Within DFT-PBE, a neutral vacancy on the germanium sublattice (V_{Ge}) in tetragonal Ge2SiN4 (I-42d, no. 122) (28-atom cell) is found to have a net magnetic moment of the simulation cell (spin only) of 4 μ_B and a largest single-site spin moment (m_max) of 0.463 μ_B.

Within PET-OMat-S (machine-learned potential), GaAl3Sb3As (Amm2) is found to have an atomic volume of 28.6 Å3/atom.

A substitutional selenium impurity at the fluorine site (Se_{F}) in tetragonal BaCaF2Cl2 (P4mm, no. 99) (1 in 8) was studied in DFT (LDA), where its a equals 4.272 Å, its c-axis length equals 6.772 Å, its mean dopant-site bond length (CN = 10) equals 3.116 Å and its ΔV/V (per-atom volumes) equals 9.265 %.

A sheet of GaTe (R3m) (4 layers) was studied in HSE06@PBE, where its theoretical smallest valence-to-conduction band gap at the same k-point equals 1.391 eV. In experiments on GaTe (P63/mmc), the smallest direct gap is 1.45 eV (film, optical transmission).

The (110) surface of thortveitite-type Cd2As2O7 (C2/m) (5.6 Å film) was studied in PBE0@PBE, where its valence band maximum below the vacuum level equals 9.23 eV.

Within DFT-PBE, monoclinic Si9C8As (Cm, no. 8) (close pair) is found to have a theoretical largest energy gap near the Fermi level of 0.243 eV and a theoretical occupied-unoccupied gap of 0.243 eV.

orthorhombic PtNiSi2 (Pmn21, no. 31) was studied in DFT-PBE, where its near-Fermi-level density of states (DOS, window half-width ≈ 0.4 eV) equals 0.295 states/eV per atom.

The (100) surface of monoclinic AlGaO3 (C2/m) (17.7 Å film) was studied in DFT-PBEsol, where its conduction band minimum below the vacuum level equals 3.89 eV.

Within PET-OMat-S (machine-learned potential), trigonal Al2BAs3(11-20) (P3m1, no. 156) (5.8 Å film) is found to have a surface energy per unit area of 0.50 J/m².

The (110) surface of Ru2PtNi (P4mm) (9.5 Å film) was studied in DFT-r2SCAN, where its theoretical energy band gap equals 0.00 eV.

An atomically thin sheet of monoclinic Ga2SeS (Cm, no. 8) (4 layers) was studied in PBE0@PBE (remark: doubtful), where its valence band maximum below the vacuum level equals 5.86 eV.

Within DFT-PBEsol, a neutral vacancy on the selenium sublattice (V_{Se}) (site 1 of 3) in trigonal NbWSSe3 (P3m1, no. 156) (24-atom cell, from the pure elements) (remark: doubtful: it includes the strain energy of another functional's geometry) is found to have a defect formation energy of 3.26 eV.

tetragonal Cd2SeS (P-4m2, no. 115) was studied in MACE-MPA-0 (machine-learned potential), where its Debye temperature (elastic) equals 182.2 K.

Within DFT-PBEsol, a substitutional indium impurity at the silicon site (In_{Si}) (site 1 of 2) in trigonal HfTiSi2C4 (P3m1, no. 156) (1 in 8) is found to have an a of 3.264 Å, a c-axis length of 10.95 Å, a mean dopant-site bond length (CN = 4) of 2.205 Å and a ΔV/V (per-atom volumes) of 2.850 %.

trigonal GaAlNP(11-20) (P3m1, no. 156) (5.2 Å film) was studied in DFT (LDA), where its conduction band minimum below the vacuum level equals 4.45 eV.

The (100) surface of HfNi2GaAs (I4mm) (5.7 Å film) was studied in DFT-PBEsol (remark: doubtful: it includes the strain energy of another functional's geometry), where its surface energy per unit area equals 1.81 J/m².

Within PW91, a neutral vacancy on the indium sublattice (V_{In}) (site 1 of 5) in trigonal In5AlN6 (P3m1, no. 156) (36-atom cell) is found to have a net magnetic moment of the simulation cell (spin only) of 3 μ_B and a largest single-site spin moment (m_max) of 0.752 μ_B.

Within DFT-PBE, a neutral vacancy on the carbon sublattice (V_{C}) (site 1 of 3) in orthorhombic germanium carbide (Imm2, no. 44) (30-atom cell) is found to have a near-Fermi-level density of states (DOS, window half-width ≈ 0.4 eV) of 0.256 states/eV per atom.

Sc4Zr2TiO12 (R-3) was studied in DFT-r2SCAN (remark: doubtful: it includes the strain energy of another functional's geometry), where its formation energy referenced to the R-3 phases of Sc4Ti3O12 and Sc4Zr3O12 equals 22.12 meV per atom.

An atomically thin sheet of rhombohedral diindium trisulfide (R-3m, no. 166) (3 layers) was studied in r2SCAN+D4, where its conduction band minimum below the vacuum level equals 5.86 eV.

Within r2SCAN+rVV10, an atomically thin sheet of monoclinic SnGeBi4S8 (C2/m, no. 12) (1 layer) is found to have a valence band maximum below the vacuum level of 6.17 eV.

1T-titanium(IV) telluride was studied in PBE+D3(BJ), where its a equals 3.690 Å, its c-axis length equals 6.349 Å, its density ρ equals 6.723 g/cm³, its nearest-neighbor distance averaged over all atoms equals 2.744 Å and its mean spacing of neighbouring layers equals 6.349 Å. In experiments on it, a = 3.777, c = 6.498 Å (diffraction structure refinement) and the density is 6.24 g/cm³.

Within DFT-PBE, rhombohedral Ti3HfCN3(11-20) (R3m, no. 160) (6.2 Å film) is found to have a surface energy per unit area of 2.80 J/m².

orthorhombic TiCu2(0 0 1) (Cmcm, no. 63) (10.9 Å film) was studied in DFT-PBEsol, where its surface energy per unit area equals 1.85 J/m².

Within DFT-r2SCAN, a neutral vacancy on the silicon sublattice (V_{Si}) (next to 4 Sn) in trigonal Sn2SiGe3 (P3m1, no. 156) (36-atom cell) (remark: doubtful) is found to have a net magnetic moment of the simulation cell (spin only) of 0.386 μ_B and a largest single-site spin moment (m_max) of 0.053 μ_B.

An atomically thin sheet of monoclinic CrNbS4 (Cm, no. 8) (1 layer) was studied in DFT-PBE, where its near-Fermi-level density of states (DOS, window half-width ≈ 0.2 eV) equals 0.352 states/eV per atom, its near-E_F spin polarization equals -84.18 % and its largest single-site spin moment (m_max) equals 1.053 μ_B.

Within non-SCC DFTB (tight binding), monoclinic silicon(IV) oxide(1 0 0) (P21, no. 4) (4.4 Å film) is found to have a surface energy per unit area of 0.71 J/m². Experimentally, SiO2 (phase not stated) has a mean surface energy of 0.287 J/m².

A sheet of delta-GaSe (P63mc) (4 layers) was studied in rev-vdW-DF2, where its valence band maximum below the vacuum level equals 5.46 eV. In the lab, GaSe (phase not stated) shows an ionisation energy of 5.4 eV.

Within LAK, a neutral vacancy on the titanium sublattice (V_{Ti}) in Ti2CSn MAX phase (P63/mmc, no. 194) (32-atom cell, from the pure elements) (remark: doubtful: it includes the strain energy of another functional's geometry) is found to have a defect formation energy of 3.53 eV.

Si substituting for P in AlB3P2Sb2 (Cmm2) (1 in 8) was studied in MACE-MPA-0 (machine-learned potential), where its substitutional energy equals 0.82 eV.

Within mBJ, a substitutional bismuth impurity at the sulfur site (Bi_{S}) (next to 3 Cd and 1 Zn) in trigonal CdZnS2 (P3m1, no. 156) (1 in 18) (remark: doubtful) is found to have a net magnetic moment of the simulation cell (spin only) of 1 μ_B.

Within DFT-r2SCAN, monoclinic AlNO4(0 0 1) (P21, no. 4) (7.9 Å film) (remark: doubtful: it includes the strain energy of another functional's geometry) is found to have a surface energy per unit area of -1.00 J/m².